First-principles data

HSE gives a Sb-for-Te substitution in rhombohedral CsAcTe2 [R-3m, no. 166] (7.14% Sb) (remark: doubtful: the cells may be in different spin or electronic states, so their differences needn't come from the stated change) a calculated maximum gap around the Fermi energy of 1.236 eV and a calculated gap between the highest occupied and lowest unoccupied levels of 0.770 eV. HSE predicts that orthorhombic Sn2CN2O [Pccn, no. 56] has a calculated maximum gap around the Fermi energy of 1.996 eV and a calculated gap between the highest occupied and lowest unoccupied levels of 1.996 eV. GW (G0W0 from r²SCAN) predicts that a neutral Se antisite on the S site (site 5 of 5) in monoclinic Pb5SnS5Se [Pm, no. 6] (24-atom cell) has a calculated maximum gap around the Fermi energy of 0.238 eV and a calculated gap between the highest occupied and lowest unoccupied levels of 0.238 eV. DD-RSH-CAM predicts that monoclinic AcYTl2Se4 [P2/m, no. 10] has a calculated maximum gap around the Fermi energy of 2.177 eV and a calculated gap between the highest occupied and lowest unoccupied levels of 2.177 eV. LMBJ predicts that the neutral Li interstitial in hexagonal Pm2O3 (30-atom cell) (remark: 4f levels left out) has a calculated maximum gap around the Fermi energy of 4.275 eV and a calculated gap between the highest occupied and lowest unoccupied levels of 0.000 eV. GW (G0W0 from r²SCAN) predicts that a neutral As antisite on the Al site in trigonal GaAlPAs [P3m1, no. 156] (36-atom cell) has a calculated maximum gap around the Fermi energy of 0.944 eV and a calculated gap between the highest occupied and lowest unoccupied levels of 0.944 eV. HSE predicts that AgCuS [Cmcm] has a calculated maximum gap around the Fermi energy of 1.040 eV and a calculated gap between the highest occupied and lowest unoccupied levels of 1.040 eV. When AgCuS (room-temperature orthorhombic (beta), Cmc21) is measured, the band gap is 1.25 eV (powder, 300 K, diffuse reflectance). RS-DDH predicts that a neutral Ga antisite on the As site (site 4 of 4) in trigonal GaAl3As4 [P3m1, no. 156] (32-atom cell) (remark: doubtful) has a calculated maximum gap around the Fermi energy of 0.457 eV, a total spin moment m_s of the cell of 0.500 μ_B and a maximum local spin moment of 0.105 μ_B. When undoped Ga0.25Al0.75As (alloy, F-43m) is measured, the band gap is 2.0 eV (300 K, indirect, Schottky barrier photoresponse). HSE gives a neutral As vacancy (site 1 of 2) in tetragonal Ga5As4Sb [I-4m2, no. 119] (30-atom cell) a calculated maximum gap around the Fermi energy of 0.329 eV and a calculated gap between the highest occupied and lowest unoccupied levels of 0.000 eV. sX-LDA gives a neutral Al vacancy (next to 4 P) in tetragonal InAl3P2As2 [P-4m2, no. 115] (32-atom cell) (remark: doubtful: the moment doesn't fit the electron count, so bands are partly filled on this k-mesh) a calculated maximum gap around the Fermi energy of 1.179 eV, a calculated gap between the highest occupied and lowest unoccupied levels of 0.000 eV, a total spin moment m_s of the cell of 0.745 μ_B and a maximum local spin moment of 0.124 μ_B. DSH gives gamma-GaSe [R3m, no. 160] a calculated maximum gap around the Fermi energy of 2.184 eV and a calculated gap between the highest occupied and lowest unoccupied levels of 2.184 eV. When GaSe (R3m) is measured, the band gap is 2.0 eV. HSE gives monoclinic Pb5Cd2Se2Te5 [Cm, no. 8] a calculated maximum gap around the Fermi energy of 0.728 eV and a calculated gap between the highest occupied and lowest unoccupied levels of 0.728 eV. HSE predicts that a neutral Te vacancy in RbTe [Pbam] (32-atom cell) has a calculated maximum gap around the Fermi energy of 1.750 eV and a calculated gap between the highest occupied and lowest unoccupied levels of 1.750 eV. r²SCAN predicts that a S-for-O substitution (site 1 of 2) in orthorhombic Rh2O3 [Pbcn, no. 60] (1 in 24) has a calculated maximum gap around the Fermi energy of 0.917 eV and a calculated gap between the highest occupied and lowest unoccupied levels of 0.917 eV. Experiment gives undoped Rh2O3 (corundum, R-3c) an optical gap of 1.22 eV (298 K, indirect, reflectance). PBE0 gives a neutral Ga antisite on the Al site (site 3 of 3) in orthorhombic Ga5Al3AsSb7 [Pmm2, no. 25] (32-atom cell) a calculated maximum gap around the Fermi energy of 1.533 eV and a calculated gap between the highest occupied and lowest unoccupied levels of 1.533 eV. HSE gives In5GaP2As4 [P3m1] a calculated maximum gap around the Fermi energy of 0.452 eV and a calculated gap between the highest occupied and lowest unoccupied levels of 0.452 eV.